crystal  space group  observed  functional  volume [Å³ per atom]
C₁₀H₇BrClNO  P1̄, No. 2  volume 12.22 Å³/atom (291 K, diffraction)  r²SCAN+rVV10  11.3